WHfS$_{4}$ (P$\bar{6}$m2); rev-vdW-DF2; volume 19.7 Å³ per atom
TiS2 (P-3m1), on the lattice of TiSe2; r2SCAN+rVV10; lowest optical phonon at the zone centre (negative if imaginary) 91.65 cm⁻¹
4H-ZnS (P63mc), +1.6% biaxial strain in the (0001) plane; PET-OMat-S+D3(BJ) (machine-learned potential); volume 19.9 Å³ per atom [experiment: unstrained ZnS (4-layer polytype, P63mc): volume 19.81 Å³/atom (diffraction)]
Ti$_{2}$MoCu$_{3}$ (P3m1); EAM (force field) (remark: doubtful: it relaxed to a cell whose proportions differ from the given one's by over 8%; without LO-TO splitting); top optical phonon 271 cm⁻¹
ordered CdS$_{0.5}$Se$_{0.5}$ (P3m1); SevenNet-0 (machine-learned potential); energy relative to the Pmc21 order 4.488 meV/atom
PtMn (P4/mmm), -0.5% biaxial strain in the (110) plane; optB88-vdW (remark: not the ground state); density of states within about 0.2 eV of the Fermi level 0.511 states/eV per atom; mean Fermi velocity 5.239 10⁵ m/s; spin polarisation near the Fermi level -34.29 %; largest spin moment on one atom 3.786 μB; energy relative to the unstrained cell 0.590 meV/atom; mean in-plane stress, positive in tension -1.293 GPa [experiment: unstrained PtMn (tetragonal, P4/mmm): ordered moment 4.3 μB (for Mn, 290 K)]
rutile stannic oxide; HSE06@PBE; calculated smallest direct gap 2.726 eV [experiment: band gap 3.7 eV (rutile, 0 K)]
MgZnSe2 (P3m1); PBEsol; energy of formation -0.92 eV per atom
Tl3BiSbCl9 (P3m1); PBEsol; hole mass (harmonic mean over directions) 0.858 m_e
Li$_{2}$NiCuO$_{4}$ (I$\bar{4}$m2); PBEsol; density 5.056 g/cm³; mean distance to the nearest neighbour 1.916 Å; lattice constant a 3.989 Å; lattice constant c 8.262 Å; mean distance from the Ni site to its 6 nearest neighbours 1.954 Å
Hg3S2Te (P3m1), on the lattice of Cd3S2Te; Stillinger-Weber (force field); shear modulus (Hill average) 17.59 GPa; Young's modulus (Hill average) 47.75 GPa; elastic constant C11 77.14 GPa; elastic constant C12 43.20 GPa; elastic constant C13 42.96 GPa; elastic constant C33 90.11 GPa
GaAl2InO6 (Cm), +2% biaxial strain in the (001) plane; PBE; energy relative to the unstrained cell 5.170 meV/atom; mean in-plane stress, positive in tension 4.260 GPa
KYHg$_{2}$Cl$_{8}$ (Cm), lattice parameters set to KYCd$_{2}$Cl$_{8}$ values; HSE06@PBE; calculated smallest direct gap 3.337 eV
Ba2CuTlO5 (P4/mmm), +3% biaxial strain in the (001) plane; PBE; lattice constant a 3.955 Å; lattice constant c 9.498 Å; density 6.959 g/cm³; mean distance to the nearest neighbour 2.246 Å; shortest distance from Ba to its first shell of neighbours 2.691 Å; longest distance from Ba to its first shell of neighbours 2.865 Å [experiment: unstrained Ba2CuTlO5 (1201, P4/mmm): a = 3.85, c = 9.54 Å]
Ti$_{4}$MoN$_{5}$ (P$\bar{6}$m2); PET-OMat-S (machine-learned potential); lowest optical phonon at the zone centre (negative if imaginary) 111.3 cm⁻¹
Ge3Si3N8 (P31c), +3% biaxial strain in the (0001) plane, other dimensions held; r2SCAN; mean electron mass 0.34 electron masses